Calculated properties

## MnFe4Co2Pt (I4/mmm)
rVV10 results
formation enthalpy: 0.03 eV atom⁻¹

## NiPd2CuSn4 (C2/m, No. 12)
DFT-HSE06 results
formation enthalpy: -0.39 eV atom⁻¹

## AsSb2Te4 (R-3m)
DFT-HSE06 results
remark: doubtful: it includes the strain energy of another functional's geometry
formation enthalpy: 0.04 eV atom⁻¹

## Fe8P2Sb5As (Cm)
DFT-PBEsol results
remark: doubtful
formation enthalpy: -0.13 eV atom⁻¹

## MoMnFeAl (F-43m, No. 216)
DFT-r2SCAN results
formation enthalpy: -0.04 eV atom⁻¹

## Y2ZnPtO6 (C2/m, No. 12)
SevenNet-l3i5+D3(BJ) (machine-learned potential) results
formation enthalpy: -2.21 eV atom⁻¹

## Pt6InAl (P4/mmm)
SG4 results
formation enthalpy: -0.54 eV atom⁻¹

## Ca2Si3O8 (C2/m, No. 12)
SevenNet-l3i5 (machine-learned potential) results
formation enthalpy: -2.80 eV atom⁻¹

## UPt2Ge2 (I4/mmm, No. 139)
r2SCAN-L results
remark: doubtful: it includes the strain energy of another functional's geometry
formation enthalpy: -0.55 eV atom⁻¹

## Ba2CuP2 (Cmc21, No. 36)
MS-B86bl results
remark: doubtful: it includes the strain energy of another functional's geometry
formation enthalpy: -0.78 eV atom⁻¹

## ZrNi2SiGe (I4mm, No. 107)
DFT (LDA) results
remark: doubtful: it includes the strain energy of another functional's geometry
formation enthalpy: -0.78 eV atom⁻¹

## TaMo15 (Pm-3m, No. 221)
PET-OMAD-S (machine-learned potential) results
formation enthalpy: -0.03 eV atom⁻¹

## TiCo2Ge (P42/mmc, No. 131)
r2SCAN+rVV10 results
remark: doubtful: it includes the strain energy of another functional's geometry
formation enthalpy: -0.32 eV atom⁻¹
observed: TiCo2Ge (Fm-3m): formation enthalpy -237 kJ/mol (give or take 0.039, at 298 K, by direct synthesis calorimetry)

## Pr2HfN2S2 (I4/mmm, No. 139)
DFT-PBEsol results
formation enthalpy: -1.89 eV atom⁻¹

## CsAuC2 (P42/mmc, No. 131)
WC results
remark: doubtful: it includes the strain energy of another functional's geometry
formation enthalpy: 0.22 eV atom⁻¹

## Co3BSn (Pm-3m)
DFT-r2SCAN results
formation enthalpy: 0.03 eV atom⁻¹

## OsRuFe2P4 (Pm, No. 6)
DFT (LDA) results
remark: doubtful: it includes the strain energy of another functional's geometry
formation enthalpy: -0.61 eV atom⁻¹

## CaRuCuSi2 (C2, No. 5)
DFT-PBEsol results
formation enthalpy: -0.57 eV atom⁻¹

## SrLu2HfO6 (R-3)
DFT-r2SCAN results
formation enthalpy: -3.65 eV atom⁻¹

## TiTa2Mo5 (I4/mmm, No. 139)
DFT-HSE06 results
remark: doubtful: it includes the strain energy of another functional's geometry
formation enthalpy: -0.13 eV atom⁻¹

## TaWCo6 (I4mm, No. 107)
vdW-DF results
remark: doubtful: it includes the strain energy of another functional's geometry
formation enthalpy: -0.06 eV atom⁻¹

## Gd6Cu2ZnAg3 (I4mm, No. 107)
DFT-PBEsol results
formation enthalpy: -0.27 eV atom⁻¹

## TaTiMo5Pd (Immm)
optB88-vdW results
remark: doubtful: it includes the strain energy of another functional's geometry
formation enthalpy: -0.02 eV atom⁻¹

## Cu2GaBSe4 (Ama2)
DFT-PBEsol results
formation enthalpy: -0.25 eV atom⁻¹

## Mo2GaC MAX phase (P63/mmc, No. 194)
DFT-r2SCAN results
formation enthalpy: -0.15 eV atom⁻¹

## BiNiO3 (R-3c, No. 167)
WC results
formation enthalpy: -1.01 eV atom⁻¹

## VWSi2C4 (P3m1)
DFT-r2SCAN results
formation enthalpy: -0.01 eV atom⁻¹

## K2BaCd2Te4 (C2/m)
DFT-HSE06 results
formation enthalpy: -1.12 eV atom⁻¹

## VCrIr6 (P4/mmm, No. 123)
DFT-HSE06 results
remark: doubtful: it includes the strain energy of another functional's geometry
formation enthalpy: -0.38 eV atom⁻¹

## Cd3PbTe4 (Pm-3m, No. 221)
PET-MAD-S 1.6 (machine-learned potential) results
formation enthalpy: -0.42 eV atom⁻¹

## TiNbRh6Ga4 (Cmmm)
PET-MAD-S 1.6 (machine-learned potential) results
formation enthalpy: -0.72 eV atom⁻¹

## Ta12Os3Ru (I4/mmm, No. 139)
BEEF-vdW results
remark: doubtful: it includes the strain energy of another functional's geometry
formation enthalpy: -0.28 eV atom⁻¹